C40 TaGe2 (P6422): theory against experiment

Lattice constant a
- calculated, r2SCAN: 4.971 Å
- calculated, PBEsol: 4.942 Å
- expt.: 4.943 Å (CrSi2 type)
- expt.: 4.948 Å (CrSi2 type)

Volume
- calculated, PET-OMat-S (machine-learned potential): 16.46 Å³/atom
- calculated, HSE06: 15.96 Å³/atom
- calculated, optB88-vdW: 16.85 Å³/atom
- calculated, OFR2: 15.85 Å³/atom
- calculated, PET-MAD-S 1.6 (machine-learned potential): 15.92 Å³/atom
- calculated, PBEsol: 15.81 Å³/atom
- calculated, SCAN: 15.71 Å³/atom
- calculated, mBEEF: 15.54 Å³/atom
- calculated, LDA: 15.47 Å³/atom
- calculated, r2SCAN: 16.03 Å³/atom
- expt.: 15.79 Å³/atom (diffraction)

Lattice constant c
- calculated, PBEsol: 6.73 Å
- calculated, r2SCAN: 6.742 Å
- expt.: 6.73 Å (diffraction)
- expt.: 6.751 Å (CrSi2 type)
- expt.: 6.74 Å (hexagonal)